With DFT (PBE), we obtain for tetragonal tungsten molybdenum oxide W3MoO12 (P4/mmm) a volume of 13.8 Å³ per atom.

Calculations on AgCu2Ga (F-43m) with optB88-vdW yield a formation energy of 0.07 eV per atom.

With DFT (PBEsol), we obtain for orthorhombic magnesium cadmium tungsten telluride Mg2CdWTe6 (Pmmn) a volume of 31.6 Å³ per atom.

With TASK, we obtain for orthorhombic Pb4S2SeTe (Pmm2) a hole mass (harmonic mean over directions) of 0.195 m_e.

Calculations on tetragonal O4SiZr (P-4m2) with DFT (PBEsol) yield a volume of 10.0 Å³ per atom. Measurements on O4SiZr (I41/amd) find a volume of 10.88 Å³/atom (diffraction).

Calculations on trigonal titanium yttrium oxide TiYO3 (P3m1) (pressure: 10 GPa) with DFT (PBEsol) yield a volume of 10.9 Å³ per atom. Experimentally, TiYO3 (Pnma) at ambient pressure has a volume of 11.55 Å³/atom (293 K, diffraction).

With PET-MAD-S 1.6+D3(BJ) (machine-learned potential), we obtain for rhombohedral silver bismuth fluoride AgBiF4 (R-3m) a lowest optical phonon at the zone centre (negative if imaginary) of 51.02 cm⁻¹.

With DFT (PBE), we obtain for cubic calcium zirconium iron oxide Ca2ZrFeO6 (Fm-3m) (using the Sr2ZrFeO6 cell parameters) a calculated band gap of 0.00 eV.

Calculations on orthorhombic Fe2Ge3Si (Fmm2) (shear strain of +4.5% between the [001] and [010] directions) with DFT (PBEsol) yield a density of states within about 0.4 eV of the Fermi level of 0.466 states/eV per atom, a largest spin moment on one atom of 1.183 μB, an energy relative to the unstrained cell of 11.09 meV/atom and a shear stress of 5.848 GPa.

Calculations on trigonal HgS2Se2Zn3 (P3m1) with WC yield a volume of 22.3 Å³ per atom.

Calculations on a two-dimensional crystal of Fe4Se3Te with DFT (LDA) (remark: doubtful) yield a density of states within about 0.2 eV of the Fermi level of 0.744 states/eV per atom.

With GFN1-xTB (tight binding), we obtain for zinc-blende GaAs (F-43m) (-3% biaxial strain in the (001) plane) an energy relative to the unstrained cell of 12.12 meV/atom and a mean in-plane stress, positive in tension of -2.816 GPa.

Calculations on CuNiSe2 (P3m1) with DFT (r2SCAN) yield a formation energy of -0.20 eV per atom.

Calculations on Ir with DFT (PBE) yield a bulk modulus of 351 GPa. In the lab, Ir (Fm-3m) shows a bulk modulus of 357 GPa.

Calculations on Cs2CuAlBr6 (Fm-3m) with DFT (r2SCAN) yield a mean electron effective mass of 0.22 electron masses.

With DFT (LDA), we obtain for a two-dimensional crystal of Bi2La2O2SSe3 (remark: doubtful) an ionization potential of 5.38 eV.

Calculations on rhombohedral lithium silver chloride LiAgCl2 (R-3m) (+0.8% axial strain in the [1-100] direction) with DFT (PBEsol) yield a calculated smallest direct gap of 2.884 eV.

With rSCAN, we obtain for trigonal Al2CS (P3m1) a hole mass (harmonic mean over directions) of 0.551 m_e.

With DFT (PBE), we obtain for rhombohedral V-Mo-Co compound V2MoCo9 (R3m) a lattice constant a of 5.017 Å and a lattice constant c of 18.23 Å.

Calculations on orthorhombic calcium iodide CaI2 (Pnnm) (-0.8% axial strain in the [010] direction) with DFT (LDA) yield a volume of 37.8 Å³ per atom.

With r2SCAN+rVV10, we obtain for orthorhombic CoGePtSi (Pmn2_1) a density of states at the Fermi level of 0.158 states/eV per atom.

With DFT (r2SCAN), we obtain for hexagonal hafnium zirconium nitride HfZr5N6 (P-6m2) ((10-10) in-plane biaxial strain of +2%, no out-of-plane cell relaxation) a density of states within about 0.4 eV of the Fermi level of 0.282 states/eV per atom, an energy relative to the unstrained cell of 18.12 meV/atom and a mean in-plane stress, positive in tension of 11.84 GPa.

With DFT (PBE), we obtain for a two-dimensional crystal of Bi4S3Te3 (uniaxially strained in-plane by +3%, normal to a shortest lattice vector, remaining dimensions unchanged) a calculated smallest direct gap of 1.140 eV.

With SevenNet-l3i5 (machine-learned potential), we obtain for monoclinic MgO5Se2 (C2/c) a volume of 14.1 Å³ per atom.